Computed values

[r2SCAN with the gap of G0W0 from r2SCAN, with independent particles] ordered In0.5Ga0.5N in No. 33, gap: G0W0, wavelength: 193, period: 100, width: 30, height: 150: n_film(193 nm) = 2.52, film extinction coefficient at 193 nm = 1.14
[DFT-r2SCAN] Be1 Pt6 Rh1 Si1 Ti1 in No. 65, (010) surface plane: surface energy σ = 1.7 J m-2
[DFT-HSE06] H6 Mg2 Os1 in No. 225: calculated lowest direct bandgap = 4.66 eV
[r2SCANh] TlCuO in C2/c: calculated lowest direct bandgap = 1.57 eV, calculated band-gap energy (incl. SOC) = 1.30 eV, density ρ = 8.05 g/cm³, energy relative to the most stable decomposition products = 13 meV/atom
[DFT-HSE06] PdO2 in Pbcn: calculated band gap = 1.5 eV
[DFT-r2SCAN] Ca5 I4 O8 Si2 Sn1 in No. 1: net magnetic moment μ = 0.0 μ_B/atom
[BSE on r2SCAN] NF3 in R3m: X-ray linear dichroism (XLD) at the fluorine K edge = 2.97 Mb, Bethe-Salpeter exciton binding energy Eb of the first F 1s absorption peak = 8.6 eV
[Meep, on r2SCAN] B2 C1 Ni2 Pr1 in No. 139: extinction ratio of the wire-grid polarizer at 365 nm = 21.2 dB, wire-grid pass-axis transmission (365 nm) = 64 %
[phonons alone in r2SCAN, at 300 K] As1 Ga1 Ni2 in No. 31, spin-orbit: if heavy: phonon contribution to the electrical resistivity at room temperature at the r2SCAN level, with any spin-orbit coupling (SOC) correction included = 15.03 micro-ohm cm, electron λ_mfp (300 K, r2SCAN, any SOC correction applied) = 10.2 nm
[r2SCAN+rVV10] Ac1 Bi2 Mg2 in No. 164: G-modulus = 19 GPa, Young's modulus = 49 GPa
[r2SCAN with the gap of HSE06, with independent particles] Mg3BiN in P63/mmc: film extinction coefficient at 365 nm = 2.73, n_film(365 nm) = 3.57
[r2SCAN+U] Fe2 O3 in No. 206: average volume per atom = 10 Å^3/atom; vs measured: Fe2 O3 (R-3c): volume 10.04 Å³/atom (diffraction)
[HSE06+D3] Ir1 S1 Se2 Y1 in No. 62: calculated band gap = 1.7 eV
[G0W0 with spin-orbit coupling] Mo2 S4 Se2 Si1 in No. 156: calculated band gap = 1.0 eV
[DFT-r2SCAN] Zr2Co2GeTe in R3m: net magnetic moment μ = 0.0 μ_B/atom
[DFT-r2SCAN] KNaMg2H2F4 in Immm, (100) surface, another cut: surface energy σ = 1.0 J m-2